DFT results

crystal; symmetry; system; functional; remark; highest optical phonon frequency at Γ [1/cm]; experimental value
cubic perovskite strontium ferrate(IV); -; -; SOGGA; without LO-TO splitting; 546; highest zone-centre phonon = 559 cm⁻¹ (cubic perovskite, 300 K, far-infrared ellipsometry)
ordered Hf0.5Zr0.5PtGa2; Amm2; 16 GPa; r²SCAN; without LO-TO splitting; 289; -
ordered Cd0.5Mg0.5S0.5Se0.5; R3m; +0.75% equibiaxial strain in (0001); PBEsol; without LO-TO splitting; 355; -
CdSbP; C2; -; r²SCAN; without LO-TO splitting; 419; -
ZrRh2Li; P4/mmm; +2.4% shear strain between [110] and [001]; HSE06; without LO-TO splitting; 452; -
Ba2IrO4; I4/mmm; +2.4% shear strain between [100] and [001]; r²SCAN; without LO-TO splitting; 551; -
Ru2Ni; C2/c; -; PET-OMat-S (machine-learned potential); without LO-TO splitting; 257; -
Hf3Fe2Ni; P4/mmm; -; WC; without LO-TO splitting; 227; -
ordered Zn0.4Cd0.6S0.2Se0.8; Imm2; -; HSE06; without LO-TO splitting; 283; -
Ti2Ag; I4/mmm; -; r²SCAN; without LO-TO splitting; 295; -
TiSiC2; P3m1; 6 GPa; PBEsol; without LO-TO splitting; 750; -
FeCo2Pb; Fm-3m; -; PET-OMat-S (machine-learned potential); without LO-TO splitting; 190; -
Rb2SBr4I2; C2/m; -; optB88-vdW; without LO-TO splitting; 279; -
Y2FeZnC; P4/mmm; uniaxially strained by +1.2% along [110]; PET-OMat-S (machine-learned potential); without LO-TO splitting; 722; -
zinc oxide; P63mc; +0.5% equibiaxial strain in (11-20); Tersoff (force field); without LO-TO splitting; 670; -
ordered MgS0.8Te0.2; R3m; -; MACE-MPA-0+D3(BJ) (machine-learned potential); without LO-TO splitting; 392; -